Crystal & Space group & System & Theory & Remark & Result & lab value \\
\hline
HfSiO4 & I-4m2 & - & PBEsol & - & static dielectric constant ε$_0$ 15.8 & HfSiO4 (amorphous): static permittivity 15 \\
hexagonal nickel monoselenide & - & -2% isotropic strain within the (0001) plane & PBEsol & - & lattice strain perpendicular to the (0001) planes 2.176 % & - \\
AlCr2NbSe6 & R3, no. 146 & +1.5% biaxial strain parallel to (0001), zero out-of-plane strain & revPBE & - & magnetic moment 0.40 μ_B/atom & - \\
KVSe$_2$ & C2/c, No. 15 & - & PBE & doubtful: it includes the strain energy of another functional's geometry & heat of formation -0.90 eV per atom & - \\
alpha-Sn & Fd-3m & - & WC & - & electronic DOS in a window of about ±0.2 eV centered on the Fermi energy 0.066 states/eV per atom & - \\
vanadium diboride & P6$_3$/mmc, No. 194 & - & PBEsol & - & atomic volume 8.2 Å^3/atom & VB2 (P6/mmm): volume 7.82 Å³/atom (diffraction) \\
molybdenum & Im-3m, No. 229 & - & r2SCAN & - & electronic DOS in a window of about ±0.2 eV centered on the Fermi energy 0.562 states/eV per atom; ⟨v$_F$⟩ 8.382 10⁵ m/s & - \\
ordered NiGe$_{0.25}$Si$_{0.75}$ & R3, No. 146 & -1% isotropic strain within the (0001) plane & AM05 & - & electronic DOS in a window of about ±0.2 eV centered on the Fermi energy 0.374 states/eV per atom & - \\